First-principles data

Within HSE12s, TiNiSi-type NiMnGe is found to have a density of states within about 0.4 eV of the Fermi level of 0.346 states/eV per atom, a spin polarisation near the Fermi level of -9.15 % and a largest spin moment on one atom of 4.205 μB.

Within PET-OMAD-S+D3(BJ) (machine-learned potential), a sheet of Hf4SnS10 (C2/m) (1 layer) is found to have a formation energy of -1.33 eV/atom.

Ga6InP2N2Sb3 (No. 8) was studied in DFT (LDA), where its density of states within about 0.4 eV of the Fermi level equals 0.131 states/eV per atom.

Cl_Se (site 3 of 7) in Ga8TeSe7 (No. 1) (1 in 14) was studied in r2SCAN+D3(BJ) (remark: doubtful: the moment doesn't fit the electron count, so bands are partly filled on this k-mesh), where its calculated gap between filled and empty levels equals 0.000 eV.

Within DFT (r2SCAN), Bi2Se3 (bismuth selenide) (No. 11) is found to have a lattice constant a of 7.389 Å, a lattice constant b of 4.162 Å and a lattice constant c of 10.38 Å.

Within rVV10, MnAs2F12 (No. 2) is found to have a mean electron effective mass of 0.86 m_e.

Within WC, In2Ti5Sb (No. 139) is found to have a density of states within about 0.2 eV of the Fermi level of 0.925 states/eV per atom.

The (11-20) surface of Sc2AsS (R-3m) (7.5 Å film) was studied in CHGNet 0.3.0 (machine-learned potential), where its surface energy equals 0.53 J/m2.

Pb4SeTe2S (Cmmm) was studied in DFT (r2SCAN) (remark: doubtful), where its mean electron effective mass equals 0.17 m_e.

Cu3Ag5Co4 (No. 156) was studied in r2SCAN+rVV10, where its density of states within about 0.4 eV of the Fermi level equals 0.557 states/eV per atom, its spin polarisation near the Fermi level equals -51.90 % and its largest spin moment on one atom equals 2.090 μB.

Within r2SCAN+D3(BJ), neutral V_Ta (6-fold site) in W2Ta2S7Te (No. 1) (24-atom cell, from the pure elements) is found to have a formation energy of 6.47 eV.

The (100) surface of BaPdP (I41md) (4.4 Å film) was studied in DFT (r2SCAN), where its surface energy equals 0.75 J/m2.

Within DFT (r2SCAN), a neutral F interstitial in AgSnF6 (P-1) (32-atom cell) is found to have a largest shift of a host atom of 1.218 Å.

Within DFT (PBEsol), Au3Pt (No. 12) is found to have a density of states within about 0.4 eV of the Fermi level of 0.328 states/eV per atom.

chalcopyrite zinc tin arsenide was studied in MACE-MPA-0 (machine-learned potential), where its bulk modulus equals 60 GPa.

In the lab, UAsS (P4/nmm) shows a band gap of 0 eV (a metal, no gap). Within DFT (PBEsol), UAsS (No. 139) is found to have a calculated band gap of 0.00 eV.

Within hybrid DFT (HSE06), neutral V_O (site 3 of 3) in MoLa2LiO6 (No. 14) (40-atom cell, from the pure elements) is found to have a formation energy of 4.97 eV.

Within hybrid DFT (HSE06), a (010)-oriented surface of VZrHfN3 (No. 44) (6.7 Å film) is found to have a density of states within about 0.2 eV of the Fermi level of 0.111 states/eV per atom, a spin polarisation near the Fermi level of -60.40 % and a largest spin moment on one atom of 2.150 μB.

Sn4Al2Cu3Ag6 (No. 12) was studied in r2SCAN+D3(BJ), where its formation energy equals 0.17 eV/atom.

P_S (site 1 of 2) in AlGaS3 (No. 155) (1 in 24) was studied in AM05 (remark: doubtful), where its calculated widest gap near the Fermi level equals 0.874 eV.

Within DFT (r2SCAN), PdBaSiGe2 (No. 107) is found to have a lattice constant a of 4.546 Å, a lattice constant c of 10.20 Å, a density of 6.570 g/cm³, a mean distance to the nearest neighbour of 2.708 Å and a shortest distance between two atoms of 2.516 Å.

The (10-11) surface of V6Fe7 (R-3m) (7.8 Å film) was studied in DFT (r2SCAN) (remark: doubtful), where its work function equals 4.04 eV.

Within rev-vdW-DF2, V substituting for Ta in Ti2TaSi6 (C222) (1 in 4) is found to have a density of states within about 0.4 eV of the Fermi level of 0.332 states/eV per atom.

Nb_Co in epsilon-cobalt monosilicide (1 in 16) was studied in DFT (r2SCAN), where its lattice constant a equals 4.441 Å, its mean distance from the doped site to its 13 nearest neighbours equals 2.625 Å and its change in volume per atom equals 4.051 %.

BaZnIn4 (Cmcm) was studied in DFT (PBEsol) (remark: without LO-TO splitting), where its highest zone-center phonon frequency equals 162 cm-1.

Neutral V_Ga (site 2 of 3) in AlGa5P4Sb2 (No. 25) (48-atom cell, from the pure elements) was studied in DFT (PBEsol) (remark: doubtful), where its formation energy equals 2.23 eV.

Ni6Sn7Bi (Pm) was studied in DFT (r2SCAN), where its lattice constant a equals 5.237 Å, its lattice constant b equals 4.081 Å and its lattice constant c equals 12.05 Å.

Within DFT (r2SCAN), the (11-20) surface of CoNiAl6 (R3m) (5.5 Å film) is found to have a calculated band gap of 0.00 eV.

Mg4Ca3 (No. 176) was studied in hybrid DFT (HSE06) (remark: doubtful: it includes the strain energy of another functional's geometry), where its formation energy equals -0.01 eV/atom.

Measurements on PuSb (Fm-3m) find an ordered moment of 0.63 μB (for Pu). PuSb (plutonium monoantimonide) (No. 225) was studied in hybrid DFT (HSE06), where its density of states within about 0.4 eV of the Fermi level equals 1.450 states/eV per atom, its spin polarisation near the Fermi level equals 84.87 % and its largest spin moment on one atom equals 5.102 μB.

Mn_W in scheelite-type strontium tungstate (1 in 8) was studied in r2SCAN+rVV10 (remark: doubtful: it includes the strain energy of another functional's geometry), where its substitution energy equals 4.42 eV.

A (110)-oriented surface of Ag3RbTe2 (No. 12) (4.3 Å film) was studied in DFT (r2SCAN), where its electron affinity equals 2.28 eV.